crystal, space group, system, functional, result, lab value
Mg2OS, "Cmmm, No. 65", applied [010]–[100] shear of +5.4%, DFT (r2SCAN), mean nearest-neighbor separation 2.094 Å; shortest center-to-vertex distance in the O coordination polyhedron 1.988 Å; maximum distance from O to its first-shell neighbors 2.037 Å, -
FO2V, "Imma, No. 74", -, HISS, calculated min. direct gap 1.885 eV, -
Ca2O8Sn3, "C2/m, No. 12", -1% [010] uniaxial strain, TASK, calculated min. direct gap 4.775 eV, -
Fe2Pd3Zn, "P4/mmm, No. 123", -, DFT (PBEsol), C13 149.6 GPa; C33 253.5 GPa; C44 106.1 GPa; largest local magnetic moment (spin contribution) 2.991 μB; Poisson's ratio (Hill) 0.309; longitudinal sound speed in the polycrystalline material 5.324 km/s, -
ordered Ti0.25Hf0.75B, "Pmm2, No. 25", -, PET-OMAD-S (machine-learned potential), average volume per atom 12.2 A^3/atom, -
2H-AlCuO2, "P63/mmc, No. 194", "-3.6% (11-20) biaxial strain, out-of-plane dimension fixed", DFT (r2SCAN), lowest Γ-point phonon frequency excluding acoustic modes (imaginary reported as negative) 45.02 cm^-1; mean electronic dielectric constant ε_∞ 5.385; static refractive index n(0) averaged over directions 2.321, "unstrained AlCuO2 (R-3m): electronic permittivity 5.1 (single crystal, in the basal plane, fit to refractive-index dispersion from interference fringes)"
Ba4Ge3O10, I4/mmm, "+1.5% uniaxial strain along [110], other dimensions held", optPBE-vdW, "strain energy E_s 2.132 meV/atom; σ (uniaxial, tension positive) 3.634 GPa", -
MnNbRuTi, "Cmm2, No. 35", -, SOGGA, average volume per atom 13.9 A^3/atom, -
LaAuPb, P63mc, -, DFT (PBEsol), modulus of rigidity (Hill average) 35.91 GPa; VRH Young's modulus 92.28 GPa; C11 130.2 GPa; C12 72.05 GPa; C13 42.26 GPa; C33 91.26 GPa, -
tetragonal GeP, "I4mm, No. 107", -, DFT (r2SCAN), ρ 4.825 g/cm3; mean nearest-neighbor separation 2.381 Å; lattice constant a 3.535 Å; c-axis lattice parameter 5.706 Å; mean Ge-site bond distance (CN = 5) 2.511 Å, "density 4.9 g/cm³ (tetragonal high-pressure phase (distorted NaCl), quenched, X-ray density), a = 3.544, c = 5.581 Å (tetragonal high-pressure phase (distorted NaCl), quenched, X-ray precession photographs)"
BeHg3Te4, P-4m2, -, DFT (PBEsol), lowest Γ-point phonon frequency excluding acoustic modes (imaginary reported as negative) 17.77 cm^-1, -
AlF6Sc, "Fm-3m, No. 225", -, PET-MAD-S 1.6 (machine-learned potential), bulk modulus B_0 109 GPa, -
ReB2-type B2Ru, -, +2% [0001] uniaxial strain, DFT (PBEsol), calculated E_g 0.00 eV, "unstrained B2Ru (Pmmn): band gap 0 eV (a metal, no gap)"
BaO2Y2, "I4/mmm, No. 139", -, HISS, calculated E_g 0.00 eV, -
H4K4S3Te, "P1, No. 1", -, DFT (r2SCAN), electron effective mass 0.41 m0, -
ordered AlP0.25As0.75, "R3m, No. 160", 6 GPa, DFT (r2SCAN), average volume per atom 20.8 A^3/atom, -
Ga2Te5, I4/m, -1.2% uniaxial strain along [001], DFT (r2SCAN), "strain energy E_s 0.895 meV/atom; σ (uniaxial, tension positive) -0.723 GPa", -
B2PSb, "R3m, No. 160", -, HISS+SOC, calculated min. direct gap 2.101 eV, -
NbO4Y, "P2/c, No. 13", -2.4% [100] uniaxial strain, revTPSS, calculated E_g 3.62 eV, unstrained NbO4Y (C2/c): optical gap 4.4 eV (luminescence excitation spectrum)
VPb2Br6, C2/m, -, DFT (r2SCAN), magnetization M 0.33 Bohr magnetons per atom, -
BaScSe2, "R-3m, No. 166", -, DFT (r2SCAN), E_f -2.03 eV atom⁻¹, -
ZrMo5C6, P4/mmm, -, DFT (r2SCAN), average volume per atom 10.8 A^3/atom, -
C2Hf2V, "R-3m, No. 166", -, DFT (r2SCAN), E_f -0.69 eV atom⁻¹, -
BaK2Mo2O8, "R-3m, No. 166", -, DFT (r2SCAN), lowest Γ-point phonon frequency excluding acoustic modes (imaginary reported as negative) -28.32 cm^-1; mean electronic dielectric constant ε_∞ 2.940; static refractive index n(0) averaged over directions 1.715; optical birefringence (extraordinary minus ordinary) -0.053, -